tetragonal ZrTaV<sub>2</sub>Ge<sub>2</sub> (P4mm), neutral tantalum antisite on the vanadium site, 24-atom cell, μ<sub>i</sub> = μ<sub>i</sub>(pure element) | r2SCAN | E<sub>f</sub>: 0.4 eV
tetragonal AcOBr (P4/nmm) | r2SCAN | atomic volume: 23 Å^3/atom [measured: volume = 22.62 Å³/atom (diffraction)]
orthorhombic Sr<sub>2</sub>Ni<sub>4</sub>Mg<sub>3</sub>Zn<sub>3</sub> (Cmmm) | PET-OMat-S (machine-learned potential) | K<sub>0</sub>: 61 GPa
CuIn2Te4 (P-42m) | PBEsol | atomic volume: 32 Å^3/atom
tetragonal K<sub>2</sub>Ca<sub>2</sub>SbBi (P4mm), neutral antimony antisite on the bismuth site, 24-atom cell, μ<sub>i</sub> = μ<sub>i</sub>(pure element) | r2SCAN+D4 | E<sub>f</sub>: -0.3 eV
monoclinic Ti<sub>4</sub>Ta<sub>3</sub>CrN<sub>6</sub> (C2/m) | PET-OMat-S (machine-learned potential) | VRH shear modulus G: 144.7 GPa | Young's modulus (Voigt–Reuss–Hill average): 360.3 GPa | highest Γ-point phonon frequency of the simulation cell: 687.3 1/cm | mixing energy relative to Ti<sub>2</sub>Cr<sub>2</sub>N<sub>3</sub> and Ti<sub>2</sub>Ta<sub>2</sub>N<sub>3</sub> in the I4/mmm structure: 10.18 meV per atom | polycrystalline Poisson's ratio ν (Hill average): 0.245 | aggregate compressional wave velocity V<sub>P</sub>: 6.769 km s⁻¹
CdHg2ZnTe4 (P-42m), In substituting for Zn, 1 in 4 | LDA | calculated E<sub>gap</sub> (HOMO-LUMO): 0.000 eV
tetragonal KAgSe (P4/nmm) | PBEsol+D3(BJ) (remark: doubtful: it includes the strain energy of another functional's geometry) | E<sub>f</sub>: -0.7 eV atom⁻¹
rhombohedral InGaP<sub>2</sub>(11-20) surface (R-3m), 9.9-Å-thick slab | HSE06 | ⟨d<sub>NN</sub>⟩: 2.323 angstrom | distance between the top and bottom atomic planes of the slab: 8.813 angstrom | minimum nearest-neighbour distance: 2.175 angstrom
monoclinic Sc<sub>6</sub>BSe<sub>5</sub> (C2/m), bromine-for-selenium substitution (site 3 of 3), substitution level 1/15 | r2SCAN+rVV10 | substitution energy E<sub>sub</sub>: 1.1 eV
tetragonal Pt<sub>9</sub>InSn<sub>2</sub> (P4/mmm) | PBEsol | mean density of states in a window of roughly ±0.4 eV centred on E<sub>F</sub>: 0.444 states/eV per atom
NbCr (Pm-3m) | PBEsol | calculated band-gap energy: 0.0 eV
tetragonal MnFeCo<sub>2</sub> (P4/mmm) | r2SCAN | mean density of states in a window of roughly ±0.4 eV centred on E<sub>F</sub>: 0.498 states/eV per atom | near-E<sub>F</sub> spin polarization: 22.29 % | largest local spin magnetic moment μ<sub>spin</sub>: 3.169 μB
Ta2CrS5Se (Cm), sheet, 1 layer | HSE06+D3(BJ) | net magnetic moment μ: 0.2 μB/atom
HfMn4Al (F-43m), neutral Hf vacancy, 24-atom cell | PBEsol (remark: doubtful) | M<sub>tot</sub> per cell: 3.452 μB
monoclinic Mg<sub>3</sub>ZnIn(100) surface (C2/m), 10.0-Å-thick slab | HSE06 (remark: doubtful) | electron work function: 3.5 eV